Computed values

Task: estimate the DFT (r2SCAN) result for an atomically thin sheet of CdI2 (+2% biaxial strain in its plane).
Answer: electron affinity 3.8 eV

Task: estimate the B3LYP result for Ba3GeS4 (space group Pm-3m, No. 221).
Answer: calculated smallest direct gap 2.367 eV

Q: What does DFT-PBEsol give for InGaNAs (space group P3m1, No. 156) (+1% biaxial strain in the (11-20) plane, other dimensions held)?
A: The density of states within about 0.2 eV of the Fermi level is 0.114 states/eV per atom, the energy relative to the unstrained cell is 1.923 meV/atom and the mean in-plane stress, positive in tension is 2.003 GPa.

When TlSbTe2 (R-3m) is measured, the volume is 32.93 Å³/atom (diffraction).
Task: estimate the DFT-PBE result for TlSbTe2 (space group R-3m, No. 166).
Answer: volume 35 Å³/atom

Task: estimate the DFT-PBEsol result for Nb7V (space group P2/m, No. 10) (+2.4% uniaxial strain along [010]).
Answer: volume 17 Å³/atom

Q: What does DFT (LDA) give for NbWMo2S8 (space group P3m1) (+2% biaxial strain in the (0001) plane) (remark: doubtful)?
A: The density of states within about 0.4 eV of the Fermi level is 0.192 states/eV per atom.

Experiment gives In0.5Ga0.5As (alloy, F-43m) a band gap of 0.72 eV (polycrystal, 300 K, direct, n = 5e16 to 2.5e18 cm-3, photoconductivity).
Q: What does hybrid DFT (HSE06) give for CuPt-ordered In0.5Ga0.5As (space group R3m, No. 160) (+0.5% biaxial strain in the (0001) plane)?
A: The calculated band gap is 0.2 eV.

In the lab, unstrained Al (Fm-3m) shows a volume of 16.60 Å³/atom (diffraction).
Task: estimate the revPBE result for dhcp Al (+2% biaxial strain in the (0001) plane).
Answer: volume 17 Å³/atom

Task: estimate the DFT-PBE result for ZnGeSi2N4 (space group I-4, No. 82) (at 6 GPa).
Answer: calculated band gap 0.0 eV

Task: estimate the DFT (LDA) result for InVN2Cl2 (space group Cm, No. 8) (-2% biaxial strain in the (100) plane).
Answer: volume 17 Å³/atom

Q: What does DFT (r2SCAN) give for Cs3CeBr6 (space group Fm-3m) (at 1.5 GPa)?
A: The magnetic moment is 0.1 μB/atom.

Q: What does SevenNet-0+D3(BJ) (machine-learned potential) give for InGaSeTe (space group R3m, No. 160) (-1% biaxial strain in the (0001) plane)?
A: The energy relative to the unstrained cell is 0.929 meV/atom and the mean in-plane stress, positive in tension is -0.514 GPa.

Experiment gives InN (P63mc) a Debye temperature of 660 K (298 K).
Q: What does DFT-PBEsol give for rock-salt InN (space group Fm-3m)?
A: The longitudinal speed of sound in a polycrystal is 6.090 km/s, the transverse speed of sound in a polycrystal is 3.468 km/s and the elastic Debye temperature is 493.7 K.

Q: What does DFT (LDA) give for PbCaHf2O6 (space group I-42m, No. 121) (remark: doubtful: it includes the strain energy of another functional's geometry)?
A: The formation energy is -3.2 eV/atom.

Q: What does hybrid DFT (HSE06) give for a sheet of Sb4S3SeTe2 (+4% uniaxial strain along a shortest lattice vector, other dimensions held)?
A: The calculated band gap is 0.9 eV.

Task: estimate the PET-OMat-S (machine-learned potential) result for Al3BN4 (space group P-43m) (+2.4% biaxial strain in the (001) plane).
Answer: volume 10 Å³/atom